Simulation summary

With PBEsol, we obtain for LaSbO4 (space group I4_1/a) a wavenumber of the lowest-lying optical phonon at the Brillouin zone centre (negative if imaginary) of 75.84 cm-1, a ⟨ε∞⟩ of 4.511, a polarization-averaged long-wavelength refractive index of 2.124 and a signed birefringence (nε − nω) of -0.018.
With rVV10, we obtain for Zr3SSeTe4 (space group P3m1) (+2% biaxial strain in the (0001) plane, other dimensions held) a wavenumber of the lowest-lying optical phonon at the Brillouin zone centre (negative if imaginary) of 16.95 cm-1.
Calculations on Al2AsSb (space group I-42d) (+1.2% biaxial strain in the (001) plane) with r2SCAN yield a wavenumber of the lowest-lying optical phonon at the Brillouin zone centre (negative if imaginary) of 85.82 cm-1, a lattice thermal conductivity at 300 K, averaged over x, y and z of 41.12 W m-1 K-1, a κ_lat ⊥ c at 300 K of 42.20 W m-1 K-1, a phonon thermal conductivity along the c-axis at 300 K of 38.98 W m-1 K-1 and a mean phonon thermal conductivity κph at 300 K, excluding phonon-isotope scattering of 42.22 W m-1 K-1.
With PBEsol, we obtain for Mg2CdTeO6 (space group R3) a wavenumber of the lowest-lying optical phonon at the Brillouin zone centre (negative if imaginary) of 108.3 cm-1, a ⟨ε∞⟩ of 4.061, a polarization-averaged long-wavelength refractive index of 2.015 and a signed birefringence (nε − nω) of -0.003.
Calculations on Ta5Mo (space group C2/m) (on the lattice of V5Mo) with PBEsol yield a wavenumber of the lowest-lying optical phonon at the Brillouin zone centre (negative if imaginary) of 143.4 cm-1.
With PBEsol, we obtain for Pd2CuAu (space group P4/mmm) a wavenumber of the lowest-lying optical phonon at the Brillouin zone centre (negative if imaginary) of 92.36 cm-1.
Calculations on MgS (space group P6_3mc) (at 10 GPa) with PBEsol yield a wavenumber of the lowest-lying optical phonon at the Brillouin zone centre (negative if imaginary) of 14.89 cm-1, a ⟨ε∞⟩ of 4.213, a polarization-averaged long-wavelength refractive index of 2.053 and a signed birefringence (nε − nω) of 0.004. Experimentally, MgS (Fm-3m) at ambient pressure has a refractive index of 2.268 (at 589 nm, 298 K). Experimentally, MgS (rock salt, Fm-3m) at ambient pressure has an electronic permittivity of 5.1.
Calculations on AlGa2As2Sb (space group P3m1) with PBEsol yield a wavenumber of the lowest-lying optical phonon at the Brillouin zone centre (negative if imaginary) of 46.45 cm-1, a lattice thermal conductivity at 300 K, averaged over x, y and z of 20.66 W m-1 K-1, a κ_lat ⊥ c at 300 K of 22.08 W m-1 K-1, a phonon thermal conductivity along the c-axis at 300 K of 17.83 W m-1 K-1 and a mean phonon thermal conductivity κph at 300 K, excluding phonon-isotope scattering of 21.03 W m-1 K-1.
With HSE06, we obtain for Sr3BiBr3 (space group Pm-3m) a wavenumber of the lowest-lying optical phonon at the Brillouin zone centre (negative if imaginary) of 38.98 cm-1.
With rev-vdW-DF2, we obtain for ordered Sn0.5Ge0.5P (space group I-42d) a wavenumber of the lowest-lying optical phonon at the Brillouin zone centre (negative if imaginary) of 58.51 cm-1.
Calculations on SrSnO3 (space group C2/m) with r2SCAN yield a wavenumber of the lowest-lying optical phonon at the Brillouin zone centre (negative if imaginary) of 95.29 cm-1, a lattice thermal conductivity at 300 K, averaged over x, y and z of 6.100 W m-1 K-1 and a mean phonon thermal conductivity κph at 300 K, excluding phonon-isotope scattering of 6.122 W m-1 K-1. Experimentally, SrSnO3 (Pnma) has a thermal conductivity of 4.5 W/(m K) (polycrystal, 295 K).
Calculations on CaIrAl4Si2 (space group P4/mmm) with PBEsol yield a wavenumber of the lowest-lying optical phonon at the Brillouin zone centre (negative if imaginary) of 92.05 cm-1, a phonon-limited basal-plane resistivity at 300 K of 24.91 μΩ cm, a 300 K lattice-scattering resistivity along c of 45.59 μΩ cm, an electron-phonon coupling constant λ of 0.293 and a mean free path of electrons at 300 K of 11.39 nm.
With r2SCAN, we obtain for Sn2Ge7Si3 (space group P3m1) a wavenumber of the lowest-lying optical phonon at the Brillouin zone centre (negative if imaginary) of 38.72 cm-1.
Calculations on Y2BiO2 (space group I4/mmm) (-2.4% biaxial strain in the (100) plane) with PBEsol yield a wavenumber of the lowest-lying optical phonon at the Brillouin zone centre (negative if imaginary) of 68.88 cm-1.
With PET-MAD-S 1.6+D3(BJ) (machine-learned potential), we obtain for Ca3Cd2Cu2As4 (space group P-3m1) (-0.75% biaxial strain in the (11-20) plane) a wavenumber of the lowest-lying optical phonon at the Brillouin zone centre (negative if imaginary) of 51.06 cm-1.
With r2SCAN, we obtain for Li6AsO5I (space group F-43m) a wavenumber of the lowest-lying optical phonon at the Brillouin zone centre (negative if imaginary) of 109.3 cm-1, a ⟨ε∞⟩ of 3.086, a polarization-averaged long-wavelength refractive index of 1.757 and a signed birefringence (nε − nω) of 0.000.